[revTPSS] Si3Ge in P-4m2: theoretical E_g = 0.29 eV
[PET-OMat-S (machine-learned potential)] BiGeSbTe4 in R3m (remark: doubtful: it includes the strain energy of another functional's geometry): ΔH_f = -0.14 eV/atom
[PBE] Cr2LiNaO4 in P-1, neutral interstitial hydrogen, 32-atom cell: cell spin magnetic moment = 1 μ_B, largest on-site spin moment = 2.697 μ_B
[r2SCAN+D3(BJ)] Al2Ga4S3Se3 in Cm (remark: doubtful): effective mass of electrons = 0.46 m_e
[r2SCAN] AgZr2, film, in (001) orientation,, about 12 Å thick, with Ti for the outermost Zr: net spin moment = 0.69 μB/atom
[MACE-MPA-0 (machine-learned potential)] (010) Co5Ir surface in Cmmm, 21.0 Å film: specific surface energy = 2.69 J m-2
[LDA] Pb4SnSe5 in R-3m, (11-20) surface, 8.7 Å film: E_vac − E_VBM = 4.87 eV
[PET-OMat-S (machine-learned potential)] spinel Cr2S4Zn in Fd-3m: average volume per atom = 18.1 A^3/atom [measured: volume = 17.72 Å³/atom (diffraction)]
[r2SCAN] C14 Mg2Y, neutral magnesium-site vacancy (site 1 of 2), 36-atom cell, Y-rich: ΔE_f = 1.30 eV
[PBEsol+D3(BJ)] tetragonal GeS2 in I-42d, (110) surface, 9.8 Å film: electron affinity (EA) = 4.39 eV
[WC] (001) CoCu2 surface in I4/mmm, 22.5 Å film: net spin moment = 0.54 μB/atom
[r2SCAN] zinc-blende GaN in F-43m, (110) surface, 6.4 Å film (remark: doubtful: it includes the strain energy of another functional's geometry): specific surface energy = 2.15 J m-2